Crystal  Symmetry  Case  Theory  Remark  Top optical phonon [cm-1]  measured
GeSi₅C₅Sn  #156  -  GFN1-xTB (tight binding)  without LO-TO splitting  834  -
GeF₄  #217  -  rVV10  without LO-TO splitting  699  -
RbK₄CuSb₂  #166  -  PBEsol+D3  without LO-TO splitting  255  -
ordered LiIn₀.₅Ga₀.₅O₂  #82  12 GPa  HSE06 hybrid DFT  without LO-TO splitting  716  -
KIF₂  #194  (10-10)-plane biaxial strain: +3%, cell clamped out of plane  HSE06 hybrid DFT  without LO-TO splitting  464  -
LaInSi₂  #164  (11-20) biaxial strain, ε = -4.5%  DFT (PBEsol)  without LO-TO splitting  364  -
ordered Mo₂Sn₀.₅Ge₀.₅C  #187  -  DFT (PBEsol)  without LO-TO splitting  616  -
Ni2Co3Pd  P-6m2  -0.5% biaxial strain in the (11-20) plane  DFT (PBEsol)  without LO-TO splitting  309  -
VTiWSi6  P2  -  DFT (PBEsol)  without LO-TO splitting  438  -
ordered AlSCl₀.₅Br₀.₅  #8  -  BLYP+D3  without LO-TO splitting  535  -
Ru2Rh4In5Ga  I4mm  +3% uniaxial strain along [110]  DFT (PBEsol)  without LO-TO splitting  231  -
ZrTa₂Rh₉  #164  -  HSE06 hybrid DFT  without LO-TO splitting  263  -
NaLi₂AuI₄  #121  -  WC  without LO-TO splitting  312  -
chalcopyrite CuGaSe₂  -  2 GPa  DFT (PBEsol)  without LO-TO splitting  254  CuGaSe2 (I-42d) at ambient pressure: highest zone-centre phonon = 257 cm⁻¹ (polarised infrared reflectivity)
RbIn₂BiI₆  #146  -  r2SCAN meta-GGA  without LO-TO splitting  106  -
La₂AlCd  #123  -  r2SCAN meta-GGA  without LO-TO splitting  204  -